Simulation summary

When MgO (Fm-3m) at ambient pressure is measured, the volume is 9.35 Å³/atom (300 K, diffraction).
Q: What does DFT (PBE) give for MgO (Fm-3m) (at 6 GPa)?
A: The volume is 9.3 Å³/atom.

Task: estimate the MACE-MPA-0 (machine-learned potential) result for Ru2PtNi intermetallic (P4mm) (+1.2% biaxial strain parallel to (001)).
Answer: volume 13.8 Å³/atom

Task: estimate the r2SCAN meta-GGA result for Zr8Al4CN3 (P-3m1).
Answer: volume 16.6 Å³/atom

Task: estimate the DFT (PBEsol) result for platinum vanadium silicide (PtVSi) (P6_3/mmc) (+1.5% biaxial strain parallel to (0001)).
Answer: volume 13.7 Å³/atom

As measured, TaRu (Pm-3m) has a volume of 16.19 Å³/atom (diffraction).
Task: estimate the r2SCAN meta-GGA result for B2 TaRu (Pm-3m).
Answer: volume 15.8 Å³/atom

Measurements on SnO2 (P42/mnm) find a volume of 11.91 Å³/atom (diffraction).
Task: estimate the DFT-LDA result for tin oxide (SnO2) (Fd-3m).
Answer: volume 27.7 Å³/atom

Measurements on unstrained RbZn4As3 (P4/mmm) find a volume of 22.52 Å³/atom (200 K, diffraction).
Q: What does rev-vdW-DF2 give for RbZn4As3 (P4/mmm) (+1.6% uniaxial strain along [110])?
A: The volume is 23.0 Å³/atom.

Task: estimate the PET-OMAD-S+D3(BJ) (machine-learned potential) result for In2TeSe (P3m1).
Answer: volume 29.9 Å³/atom

Task: estimate the GFN1-xTB (tight binding) result for HfZr3S8 (P1).
Answer: volume 21.2 Å³/atom

Task: estimate the DFT (PBEsol) result for AuCu2 intermetallic (I4/mmm).
Answer: volume 13.3 Å³/atom

Q: What does SevenNet-0+D3(BJ) (machine-learned potential) give for GaSBr (Pmmn) (-2.4% [010] uniaxial strain)?
A: The volume is 23.4 Å³/atom.

Task: estimate the DFT (PBE) result for TiPtSiGe (Pmc21).
Answer: volume 16.3 Å³/atom

Q: What does DFT-LDA give for calcium zirconium lead oxide (Ca2ZrPbO6) (P4/mmm)?
A: The volume is 13.9 Å³/atom.

Q: What does PET-OMat-S (machine-learned potential) give for hafnium nitride (Hf4N3) (I4/mmm) (+1.5% [001] uniaxial strain)?
A: The volume is 13.4 Å³/atom.

Q: What does PET-OMAD-S (machine-learned potential) give for Ag2LaPS4 (C2/m)?
A: The volume is 19.2 Å³/atom.

As measured, NbCo2 (Fd-3m) has a volume of 12.95 Å³/atom (diffraction).
Task: estimate the r2SCAN meta-GGA result for C36 NbCo2 (P63/mmc).
Answer: volume 12.4 Å³/atom

Experimentally, Cs3As5O9 (P31m) has a volume of 21.95 Å³/atom (diffraction).
Task: estimate the r2SCAN meta-GGA result for Cs3As5O9 (P31m).
Answer: volume 22.7 Å³/atom

Q: What does r²SCAN+rVV10 give for SnSbBr (P3m1)?
A: The volume is 32.2 Å³/atom.

Task: estimate the DFT (PBE) result for lithium gold antimonide (LiAu2Sb2) (I4/mmm).
Answer: volume 25.7 Å³/atom

Task: estimate the DFT (PBE) result for titanium niobium vanadium nitride (TiNbVN3) (C2/m).
Answer: volume 9.7 Å³/atom

When unstrained NbAs (I41md) is measured, the volume is 17.39 Å³/atom (diffraction).
Task: estimate the SevenNet-l3i5 (machine-learned potential) result for niobium arsenide (NbAs) (I4_1md) (+3.6% [001] uniaxial strain).
Answer: volume 18.1 Å³/atom

Q: What does r2SCAN meta-GGA give for WCS (C2/m) (at p = 2.5 GPa)?
A: The volume is 11.8 Å³/atom.

Task: estimate the SevenNet-0+D3(BJ) (machine-learned potential) result for ordered GaP0.5As0.25Sb0.25 (Pmm2) (-2% biaxial strain parallel to (100)).
Answer: volume 22.0 Å³/atom

When unstrained TaSnS2 (P63/mmc) is measured, the volume is 20.49 Å³/atom (diffraction).
Task: estimate the PET-MAD-S 1.6 (machine-learned potential) result for tantalum tin sulfide (TaSnS2) (P6_3/mmc) (-1% biaxial strain parallel to (0001)).
Answer: volume 20.7 Å³/atom